First-principles data

According to r2SCAN+rVV10, the scandium silver bromide ScAgBr4 (space group #10) has an average volume per atom of 28.4 Å3/atom.

According to PET-OMat-S (machine-learned potential), Mg5Cd2O7 (space group C2/m) has an average volume per atom of 10.9 Å3/atom.

At the PET-OMat-S (machine-learned potential) level, the zinc copper cobalt sulfide ZnCuCo4S8 (space group #216) shows an average volume per atom of 15.6 Å3/atom.

At the PBEsol level, ordered In0.5Ga0.5N (space group #156) ((11-20)-plane biaxial strain: +3%) shows an average volume per atom of 13.9 Å3/atom.

At the CHGNet 0.3.0 (machine-learned potential) level, MnP-type NiSi shows an average volume per atom of 12.2 Å3/atom. Measurements on NiSi (Pnma) find a volume of 12.10 Å³/atom (diffraction).

According to optB88-vdW, RuIrGeSi (space group #99) ((001)-plane biaxial strain: -1%) has an average volume per atom of 14.0 Å3/atom.

At the LDA level, Mn2P2S3Se3 (space group Cm) (-1.5% biaxial strain in the (001) plane) shows an average volume per atom of 19.9 Å3/atom.

At the rev-vdW-DF2 level, SbTe (space group #164) shows an average volume per atom of 32.3 Å3/atom.

At the CHGNet 0.3.0+D3(BJ) (machine-learned potential) level, beta-GaSe (space group P63/mmc) (-1.2% biaxial strain in the (0001) plane) shows an average volume per atom of 23.5 Å3/atom. In experiments on unstrained GaSe (P63/mmc), the volume is 24.24 Å³/atom (diffraction).

According to Stillinger-Weber (force field), ordered Cd0.5Zn0.5S (space group #115) has an average volume per atom of 22.2 Å3/atom.

According to LDA, ZnSiN2 (space group R3m) (-2.4% biaxial strain in the (0001) plane) has an average volume per atom of 9.9 Å3/atom.

According to LDA, intermetallic TiTaCoAl3 (space group #38) has an average volume per atom of 14.2 Å3/atom.